Calculated properties

[DFT-PBEsol] orthorhombic SnCs₂Br₂I₄ [#44], (110) facet, 13.2 Å film: electron affinity = 5.15 eV
[MACE-MPA-0 (machine-learned potential)] delafossite CuInO2 [R-3m], neutral In vacancy, 28-atom cell, from the pure elements: defect formation energy = 4.36 eV
[DFT-PBEsol] stishovite (SiO2) [P42/mnm], N substituting for O, under +1% of biaxial strain in the (001) plane, 3.12% N: lattice constant a = 4.236 Å, lattice constant c = 2.672 Å, mean distance from the doped site to its 3 nearest neighbours = 1.807 Å, change in volume per atom = 0.258 %
[DFT-r2SCAN] HfTaNbC3 [P3m1]: density of states within about 0.4 eV of the Fermi level = 0.274 states/eV per atom
[DFT-PBEsol] monoclinic AlIn₃Sc₃N₇ [#8], neutral Sc vacancy (V_Sc) (site 2 of 3), 28-atom cell: mean outward shift of the defect site's first shell of neighbours = 0.153 Å, largest shift of a host atom = 0.215 Å
[DFT-PBE] cubic HgBa [#221], (110) facet, 14.4 Å film (remark: doubtful: it includes the strain energy of another functional's geometry): surface energy = 0.40 J/m²
[PBE+D3(BJ)] rhombohedral ZnIn2S4 [R3m], sheet, 2 layers (remark: doubtful): work function = 6.86 eV
[HSE06@PBE] orthorhombic MgSiN2 [Pna21], (100) surface, 13.2 Å film: theoretical band gap = 3.56 eV [observed: bulk MgSiN2 (wurtzite-type superstructure, orthorhombic, Pna21): band gap = 5.6 eV (powder, X-ray absorption and emission spectroscopy)]
[optB88-vdW] orthorhombic ZnGeN₂, (100) facet, 13.8 Å film (remark: doubtful: it includes the strain energy of another functional's geometry): surface energy = 1.80 J/m²
[DFT (LDA)] FeB-type HfSi, (010) facet, 7.6 Å film (remark: doubtful: it includes the strain energy of another functional's geometry): surface energy = 2.16 J/m²
[PBEsol+U] cubic ZnSrBaTeO₆ [#216] (remark: doubtful): mean electronic relative permittivity = 4.517, long-wavelength refractive index (mean over directions) = 2.125
[DFT-PBE] monoclinic SnHfSe₄ [#12], 2D slab, 1 layer (remark: doubtful: it includes the strain energy of another functional's geometry): energy of formation = -0.81 eV per atom
[MACE-MPA-0+D3(BJ) (machine-learned potential)] monoclinic Hf₂SSe₃ [#6], 2D slab, 3 layers: cleavage energy = 0.47 J/m²
[DFT-PBEsol] tetragonal SnHfSr₂O₆ [#87], (100) facet, 11.5 Å film: electron affinity = 3.24 eV
[DFT-PBEsol] LiSbTe2 [P-3m1], (11-20) surface, 8.5 Å film: electron affinity = 4.13 eV
[DFT-PBEsol] monoclinic TiSiO₄ [#3] (remark: doubtful): mean electron mass = 5.14 electron masses
[MACE-MPA-0 (machine-learned potential)] SnSi7 [P-43m], neutral Si vacancy (next to 4 Si), 32-atom cell, Si-rich: defect formation energy = 2.07 eV
[HSE06@PBE] hexagonal BaS [#194], (112̄0) facet, 10.9 Å film: theoretical band gap = 2.79 eV [observed: bulk BaS (Fm-3m): band gap = 4.0 eV]
[PET-OMat-S (machine-learned potential)] cubic Fe₃AlLa₄O₁₂ [#229]: elastic Debye temperature = 540.7 K
[DFT-PBE] trigonal Zn₆SSe₅ [#156], N replacing S (N_S), 1 in 4 (remark: doubtful: it includes the strain energy of another functional's geometry): substitution energy = 3.40 eV
[DFT-PBEsol] AuInSe2 [R3m], (11-20) surface, 4.3 Å film: surface energy = 0.11 J/m²
[SevenNet-l3i5 (machine-learned potential)] orthorhombic SnCu₂Au [#40] (remark: doubtful: it relaxed to a cell whose proportions differ from the given one's by over 8%): volume = 16.8 Å³ per atom
[DFT-PBEsol] PdNi [P-6m2], Au substituting for Ni, 1 in 18: density of states within about 0.4 eV of the Fermi level = 1.623 states/eV per atom, spin polarisation near the Fermi level = -60.29 %, largest spin moment on one atom = 0.785 μB
[DFT-PBE] tetragonal CdAl₂ [#139], (100) facet, 9.1 Å film: mean distance to the nearest neighbour = 2.815 Å, distance between the film's outermost nuclei = 7.666 Å, shortest distance between two atoms = 2.741 Å